1. CeMgPO (R-3m): DFT (PBEsol) formation energy per atom -1.95 eV/atom
2. tetragonal Fe5Co2Pd (I-4m2): DFT (PBEsol) average DOS within approximately ±0.2 eV of the Fermi level 0.950 states/eV per atom, spin polarisation near the Fermi level -55.83 %, maximum spin magnetic moment on a single atom 2.666 Bohr magnetons
3. tetragonal KAlSiO4 (I-4), -1% isotropic strain within the (001) plane: DFT (r2SCAN) E_onset (α = 10 μm⁻¹) 7.374 eV, R(589 nm) 4.299 %, index of refraction n for 589 nm light 1.523, extinction coefficient at 589 nm 0.000, index of refraction n for 193 nm light 1.708, extinction coefficient at 193 nm 0.004 [measured: unstrained KAlSiO4 (kaliophilite): refractive index 1.532 (at 589 nm)]
4. CuAgCdSiSe2Te2 (P1), on the lattice of CuAgCdGeSe2Te2: hybrid DFT (HSE06) calculated direct gap Eg,dir 1.136 eV
5. orthorhombic Fe14CoCd (Cmmm), +2.4% isotropic strain within the (001) plane: mBEEF average DOS within approximately ±0.4 eV of the Fermi level 0.722 states/eV per atom, spin polarisation near the Fermi level -60.00 %, maximum spin magnetic moment on a single atom 2.793 Bohr magnetons
6. Cr3Si-type Nb3Si: OFR2 atomic volume 16.3 Å^3/atom [measured: Nb3Si (Pm-3m): volume 18.79 Å³/atom (diffraction)]
7. Ni2AuAgIn2 (Amm2): DFT (PBEsol) average DOS within approximately ±0.2 eV of the Fermi level 0.469 states/eV per atom
8. β-GaSe (P63/mmc), -0.5% [0001] uniaxial strain: rev-vdW-DF2 median energy of optical excitations 4.308 eV, E_strained − E_unstrained 0.127 meV atom⁻¹, uniaxial stress (+ tensile, − compressive) -0.168 GPa
9. rhombohedral Ag3CuSe2 (R32), -1.5% isotropic strain within the (11-20) plane: vdW-DF-C09 atomic volume 20.8 Å^3/atom
10. tetragonal Li4RuO4 (I4/m): hybrid DFT (HSE06) atomic volume 10.1 Å^3/atom
11. monoclinic C6H14O5 (C2), at p = 3 GPa: HISS calculated band-gap energy 8.51 eV
12. rhombohedral Y5Ti3N8 (R-3m): PBEsol+DMFT largest paramagnetic-state d-shell local moment at long times 0.073 Bohr magnetons, largest instantaneous d-shell magnetic moment 1.360 Bohr magnetons, mass enhancement factor 1.121
13. cubic GeFe2O4 (Fd-3m): DFT (PBEsol) net magnetization 1.14 Bohr magnetons per atom
14. monoclinic Ni3Pd3Sn2 (P21/m), strained +3% in shear between [001] and [010]: DFT (r2SCAN) average DOS within approximately ±0.4 eV of the Fermi level 0.658 states/eV per atom, E_strained − E_unstrained 2.516 meV atom⁻¹, τ 1.829 GPa
15. orthorhombic Mg3Be2Se4Te (Imm2): PET-OMAD-S (machine-learned potential) modulus of rigidity (Hill average) 20.96 GPa, Young's modulus (Voigt–Reuss–Hill average) 55.07 GPa, ν_VRH 0.314, isotropic aggregate VP 4.466 km/s, vt (polycrystal) 2.328 km/s, θD^el 272.9 K
16. YAs (Pm-3m), on the lattice of YSb: DFT (PBEsol) average DOS within approximately ±0.2 eV of the Fermi level 0.585 states/eV per atom
17. trigonal SrCaAu2In2 (P-3m1): DFT (PBEsol) average DOS within approximately ±0.2 eV of the Fermi level 0.548 states/eV per atom
18. Cu2CdGeTe4 (I-4): MACE-MPA-0+D3(BJ) (machine-learned potential) minimum optical phonon frequency ω_min at the Γ point (imaginary modes negative) 42.94 1/cm
19. monoclinic C4H7BrINTe2 (Cc), +2% [001] uniaxial strain: DFT (PBEsol) atomic volume 16.1 Å^3/atom
20. hexagonal TiAuAl (P63/mmc), +1.5% isotropic strain within the (10-10) plane: DFT (LDA) average DOS within approximately ±0.2 eV of the Fermi level 0.984 states/eV per atom
21. cubic VCrMnGe (F-43m): PET-OMat-S (machine-learned potential) modulus of rigidity (Hill average) 96.27 GPa, Young's modulus (Voigt–Reuss–Hill average) 241.8 GPa, C11 257.4 GPa, C12 118.6 GPa, C44 119.9 GPa, ν_VRH 0.256
22. rhombohedral WTe2F (R-3m): DFT (r2SCAN) atomic volume 23.2 Å^3/atom
23. rhombohedral KUF6 (R-3): SevenNet-l3i5 (machine-learned potential) modulus of rigidity (Hill average) 5.42 GPa, Young's modulus (Voigt–Reuss–Hill average) 14.24 GPa, C11 24.51 GPa, C12 12.17 GPa, C13 5.23 GPa, C33 21.80 GPa
24. orthorhombic Ca2SnO4 (Fddd), with the lattice vectors of Sr2SnO4: hybrid DFT (HSE06) E_onset (α = 10 μm⁻¹) 4.518 eV, R(589 nm) 8.311 %, index of refraction n for 589 nm light 1.810, extinction coefficient at 589 nm 0.000, index of refraction n for 193 nm light 1.846, extinction coefficient at 193 nm 0.687
25. MgIrRhAl (F-43m), +2% biaxial strain in the (001) plane: DFT (r2SCAN) ρ_calc 10.12 g cm⁻³, mean nearest-neighbor separation 2.643 Å, shortest Rh–neighbor distance in the first coordination shell 2.643 Å, longest Rh bond length in the first coordination shell 2.643 Å, relative change in the (001) interplanar spacing -1.319 %
26. tetragonal Gd3Co2Zn (P4/mmm): PET-OMat-S (machine-learned potential) C44 27.56 GPa, ν_VRH 0.281, isotropic aggregate VP 3.357 km/s, vt (polycrystal) 1.851 km/s, θD^el 222.9 K
27. triclinic C52H46O4 (P-1), at p = 2 GPa: r2SCAN+D3(BJ) (remark: doubtful: the cell isn't fully relaxed) minimum optical phonon frequency ω_min at the Γ point (imaginary modes negative) 48.91 1/cm
28. cubic MgZnC (P-43m): DFT (LDA) effective mass of electrons 0.57 m₀
29. rhombohedral W2Co3Ni3 (R32), +1.5% isotropic strain within the (0001) plane: DFT (r2SCAN) relative change in the (0001) interplanar spacing -1.442 %
30. rhombohedral FeCo5Pd (R3m): PET-OMat-S (machine-learned potential) modulus of rigidity (Hill average) 61.60 GPa, Young's modulus (Voigt–Reuss–Hill average) 164.8 GPa, C11 295.0 GPa, C12 118.9 GPa, C13 96.31 GPa, C33 309.1 GPa
31. M-type LuTaO4 (C2/c), -1% biaxial strain in the (100) plane: hybrid DFT (HSE06) calculated direct gap Eg,dir 5.771 eV, harmonic mean of the directional hole effective masses 1.783 m₀, E_strained − E_unstrained 2.820 meV atom⁻¹, average in-plane stress (tensile positive) -3.633 GPa
32. orthorhombic In2Al2NAs3 (Amm2), strained +6.75% in shear between [100] and [001]: DFT (r2SCAN) E_strained − E_unstrained 13.01 meV atom⁻¹, τ 2.863 GPa